- Cr2TiTaN4 (Cm, no. 8): vdW-DF-cx (remark: doubtful: the cells may differ in a second way, such as a distortion that only some of them made, so their differences needn't come from the stated change) largest local magnetic moment (spin contribution) 2.174 μ_B
- Rh3Ni3Ru2Al8 (P4/mmm, no. 123), P4/mmm site ordering, fraction of unlike pairs = 67%: PET-OMat-S (machine-learned potential) energy relative to the P4/mmm ordering with 50% unlike pairs 13.11 meV/atom
- orthorhombic La2CuO4, ε_biax = +3% in the (001) plane, all other strains zero: SevenNet-l3i5 (machine-learned potential) E_strain 19.82 meV/atom, average of the two in-plane principal stresses (tension taken as positive) 7.024 GPa
- SiO2 (P21, no. 4): r2SCAN cell volume per atom 15 Å3/atom [measured: SiO2 (P3221): volume = 12.57 Å³/atom (diffraction)]
- Hf2InSi2 (Immm, no. 71), in the Hf2AlSi2 lattice: PBEsol mean density of states in a window of roughly ±0.2 eV centred on E_F 0.366 states/eV per atom
- SrScS2 (R-3m, no. 166): PBEsol Debye temperature from elastic constants 431.3 K
- Li2HPSe4 (P1, no. 1): MS-PBEl (remark: doubtful: it includes the strain energy of another functional's geometry) enthalpy of formation -0.5 eV per atom
- Y8ON (C2, no. 5): revTPSS mean density of states in a window of roughly ±0.2 eV centred on E_F 1.346 states/eV per atom